Computed values

PET-OMat-S (machine-learned potential) run on LiPdGaF6 (P-31c) finished: atomic volume = 11.9 Å³ per atom
PET-OMAD-S (machine-learned potential) run on tetragonal ReWO6 (#123) finished: atomic volume = 13.5 Å³ per atom
PW91 run on tetragonal Zn2AgCo (#123), -0.5% (001) biaxial strain finished: atomic volume = 13.8 Å³ per atom
DFT (PBEsol) run on monoclinic SnGe4Si (#4) finished: atomic volume = 23.9 Å³ per atom
DFT (PBEsol) run on cubic PtNi7 (#225) finished: atomic volume = 11.1 Å³ per atom
PBE+D3(BJ) run on trigonal ordered Hf0.2Ti0.8Se2 (#164), 6 GPa finished: atomic volume = 19.1 Å³ per atom
WC run on B1 zirconium nitride, +0.8% (001) biaxial strain finished: atomic volume = 12.1 Å³ per atom [experiment: unstrained ZrN (Fm-3m): volume = 11.99 Å³/atom (diffraction)]
DFT (PBEsol) run on tetragonal Al4CuRu (#123) finished: atomic volume = 16.4 Å³ per atom
DFT (PBEsol) run on B2 ZrRu (#221) finished: atomic volume = 16.9 Å³ per atom [experiment: volume = 17.21 Å³/atom (diffraction)]
PET-OMAD-S (machine-learned potential) run on B1 indium antimonide finished: atomic volume = 27.4 Å³ per atom [experiment: InSb (F-43m): volume = 33.98 Å³/atom (diffraction)]
DFT (PBEsol) run on rhombohedral Ni5Fe2 (#166), +1.5% (11-20) biaxial strain finished: atomic volume = 10.8 Å³ per atom
PET-MAD-S 1.6 (machine-learned potential) run on fluorite-type SnO2 (Fm-3m) finished: atomic volume = 10.9 Å³ per atom [experiment: SnO2 (P42/mnm): volume = 11.92 Å³/atom (diffraction)]
DFT (r2SCAN) run on monoclinic ordered In0.75Ga0.25P (#8) finished: atomic volume = 24.3 Å³ per atom
DFT (PBEsol) run on hexagonal AuMg3 (#194), -1.6% (0001) biaxial strain finished: atomic volume = 19.4 Å³ per atom [experiment: unstrained AuMg3 (P63/mmc): volume = 19.72 Å³/atom (diffraction)]
DFT (PBEsol) run on WZ indium arsenide finished: atomic volume = 28.2 Å³ per atom [experiment: InAs (F-43m): volume = 27.79 Å³/atom (diffraction)]
PET-OMat-S (machine-learned potential) run on monoclinic PbBi3 (#8) finished: atomic volume = 35.6 Å³ per atom
DFT (PBEsol) run on Sc6SnB2Sb (P4/mmm) finished: atomic volume = 19.3 Å³ per atom
SevenNet-0 (machine-learned potential) run on β-gallium nitride finished: atomic volume = 11.7 Å³ per atom [experiment: GaN (P63mc): volume = 11.52 Å³/atom (diffraction)]
DFT (r2SCAN) run on monoclinic ordered Hf0.5Ti0.5WSi2 (#6) finished: atomic volume = 15.0 Å³ per atom
rSCAN run on CoAuIn4 (R-3m), +2.4% biaxial strain in the (10-10) plane finished: atomic volume = 22.0 Å³ per atom
DFT (PBEsol) run on cubic PtRbCsI6 (#216), -1.6% (111) biaxial strain finished: atomic volume = 38.3 Å³ per atom
DFT (PBE) run on hexagonal silica (SiO2) (#180) finished: atomic volume = 14.0 Å³ per atom [experiment: volume = 13.23 Å³/atom (diffraction)]
PBE+D3(BJ) run on hexagonal ReMo3S8 (#187), +3% (0001) biaxial strain finished: atomic volume = 18.0 Å³ per atom
DFT (PBE) run on orthorhombic Sn2FeSr3Sb (#64) finished: atomic volume = 33.8 Å³ per atom